crystal & symmetry & measured & functional & average volume per atom [A^3/atom] \\
\hline
Nd$_3$N$_2$S & P$\bar{3}$m1 & - & r2SCAN & 19.2 \\
NOF$_3$ & P6$_3$mc & - & r2SCAN+rVV10 & 13.3 \\
TmGaSi & P$\bar{6}$m2 & - & r2SCAN & 18.7 \\
NaLiZnS$_2$ & P3m1 & - & r2SCAN & 18.1 \\
Mg2Ta3In3Bi7 & P4/nmm & - & r2SCAN & 29.0 \\
Nb$_6$InBi & Pm$\bar{3}$ & - & r2SCAN & 19.0 \\
BaPb$_2$F$_6$ & P$\bar{3}$m1 & - & r2SCAN+rVV10 & 17.9 \\
Ge$_6$Sb$_3$As & Pm & - & HSE06+D3 & 25.4 \\
Ta$_3$Ru$_2$ & P4/nmm & - & r2SCAN & 16.1 \\
Sr$_2$CuO$_2$Cl & R$\bar{3}$m & Sr2CuO2Cl (P3121): volume 21.34 Å³/atom (diffraction) & HSE06+D3 & 20.5 \\
CsBa2LaNi8P8 & P4/nmm & - & r2SCAN & 18.4 \\
SiSe$_2$ & I$\bar{4}$2d & SiSe2 (Ibam): volume 28.25 Å³/atom (diffraction) & r2SCAN & 26.5 \\